{"compound": "2H-SiC", "space_group": "P63mc", "system": "(10-10) surface, 10.7 Å film, hydrogen-capped", "method": "HSE06", "electron affinity χ [eV]": 1.87}
{"compound": "MoSSe", "space_group": "#164", "system": "sheet, 4L", "method": "r2SCAN+rVV10", "electron affinity χ [eV]": 3.99}
{"compound": "diamond cubic Si", "space_group": "Fd-3m", "system": "(001) surface, 5.5 Å film, hydrogen-capped", "method": "vdW-DF-cx", "electron affinity χ [eV]": 3.41}
{"compound": "ThCl4", "space_group": "I41/amd", "system": "(110) surface, 9.0 Å film", "method": "HSE03", "electron affinity χ [eV]": 3.88}
{"compound": "K2MnF4", "space_group": "I4/mmm", "system": "(001) surface, 19.7 Å film", "method": "LDA", "electron affinity χ [eV]": 1.34}
{"compound": "α-cristobalite GeO2", "space_group": "P41212", "system": "(001) surface, 5.5 Å film", "method": "PBE", "electron affinity χ [eV]": 5.99}
{"compound": "(110)-oriented zinc telluride surface", "space_group": "#216", "system": "thickness t = 6.6 Å", "method": "RPBE+D3(BJ)", "electron affinity χ [eV]": 3.40, "experimental value": "ZnTe (F-43m): electron affinity = 3.5 eV (300 K)"}
{"compound": "Ge₂Bi₃SbTe₈", "space_group": "#6", "system": "sheet, 1 ML", "method": "HSE06@PBE", "electron affinity χ [eV]": 3.97}
{"compound": "(110)-oriented rock-salt strontium monoselenide surface", "space_group": "#225", "system": "thickness t = 8.8 Å", "method": "PBEsol", "electron affinity χ [eV]": 2.25, "experimental value": "SrSe (Fm-3m): electron affinity = 1.77 eV (temperature dependence of conductivity and thermionic emission)"}
{"compound": "hafnium(IV) sulfide", "system": "sheet", "method": "PBEsol", "electron affinity χ [eV]": 5.27}
{"compound": "GaAlP2", "space_group": "Pmn21", "system": "(100) surface, 5.8 Å film", "method": "rSCAN", "electron affinity χ [eV]": 4.59}
{"compound": "(010)-oriented ditantalum pentoxide surface", "space_group": "#65", "system": "thickness t = 13.1 Å", "method": "AM05", "electron affinity χ [eV]": 4.51, "experimental value": "Ta2O5 (phase not stated): electron affinity = 3.2 eV"}
{"compound": "(010)-oriented CaMgC₄ surface", "space_group": "#8", "system": "thickness t = 7.4 Å", "method": "PBE", "electron affinity χ [eV]": 3.19}
{"compound": "(112̄0)-oriented ordered Sn₀.₅Ge₀.₅ surface", "space_group": "#166", "system": "H-terminated 6.5 Å slab", "method": "PBEsol", "electron affinity χ [eV]": 3.84}
{"compound": "BiSbSeTe2", "space_group": "P2/m", "system": "sheet, 1 layer", "method": "r2SCAN+D3(BJ)", "electron affinity χ [eV]": 4.36}
{"compound": "(110)-oriented Na₄H₃F surface", "space_group": "#123", "system": "thickness t = 9.6 Å", "method": "PBE", "electron affinity χ [eV]": 0.88}
{"compound": "AgCuCl2", "space_group": "P3m1", "system": "(11-20) surface, 3.9 Å film", "method": "PBEsol", "electron affinity χ [eV]": 3.81}
{"compound": "(112̄0)-oriented ordered Mg₀.₅Zn₀.₅Se surface", "space_group": "#156", "system": "thickness t = 8.3 Å", "method": "PBEsol", "electron affinity χ [eV]": 3.77}
{"compound": "(100)-oriented PbMgO₂ surface", "space_group": "#129", "system": "thickness t = 6.4 Å", "method": "PBE", "electron affinity χ [eV]": 3.39}
{"compound": "KSbO3", "space_group": "R-3", "system": "(10-11) surface, 18.2 Å film", "method": "r2SCAN", "electron affinity χ [eV]": 1.81}
{"compound": "WMo₂S₃Se₃", "space_group": "#8", "system": "sheet, 1 ML", "method": "optB88-vdW", "remark": "doubtful", "electron affinity χ [eV]": 4.20}
{"compound": "(112̄0)-oriented CuPt-ordered GaP₀.₅As₀.₅ surface", "system": "thickness t = 4.0 Å", "method": "PBEsol", "electron affinity χ [eV]": 4.38}
{"compound": "Al3InAsSb3", "space_group": "R3m", "system": "(11-20) surface, 4.3 Å film", "method": "PBEsol+D3(BJ)", "electron affinity χ [eV]": 3.46}
{"compound": "(112̄0)-oriented ordered Mg₀.₅Zn₀.₅O surface", "space_group": "#156", "system": "thickness t = 8.2 Å", "method": "PBE", "electron affinity χ [eV]": 3.54}
{"compound": "boron nitride", "space_group": "#42", "system": "sheet, 5L", "method": "TPSS", "electron affinity χ [eV]": 1.37, "experimental value": "BN (cubic, F-43m): electron affinity = -0.3 eV"}
{"compound": "(101̄0)-oriented wurtzite Si₀.₅Ge₀.₅ surface", "system": "H-terminated 10.2 Å slab", "method": "PBE", "electron affinity χ [eV]": 3.59}
{"compound": "(101̄0)-oriented Ga₃PAs₂ surface", "space_group": "#186", "system": "thickness t = 10.2 Å", "method": "r2SCAN+D3(BJ)", "electron affinity χ [eV]": 3.88}
{"compound": "(100)-oriented ordered Sc₀.₅In₀.₅N surface", "space_group": "#12", "system": "thickness t = 20.6 Å", "method": "PBEsol", "electron affinity χ [eV]": 2.67}
{"compound": "(112̄0)-oriented wurtzite zinc monoxide surface", "system": "thickness t = 6.6 Å", "method": "LDA", "electron affinity χ [eV]": 5.13, "experimental value": "electron affinity = 4.38 eV ((11-20) face)"}
{"compound": "(010)-oriented CaMgF₄ surface", "space_group": "#65", "system": "thickness t = 10.7 Å", "method": "PBEsol", "electron affinity χ [eV]": 2.45}
{"compound": "(010)-oriented ordered Cs₀.₈Rb₀.₂F surface", "space_group": "#12", "system": "thickness t = 4.3 Å", "method": "PBE", "electron affinity χ [eV]": 0.92}
{"compound": "(110)-oriented cubic boron monophosphide surface", "system": "thickness t = 9.6 Å", "method": "PBE", "electron affinity χ [eV]": 5.08}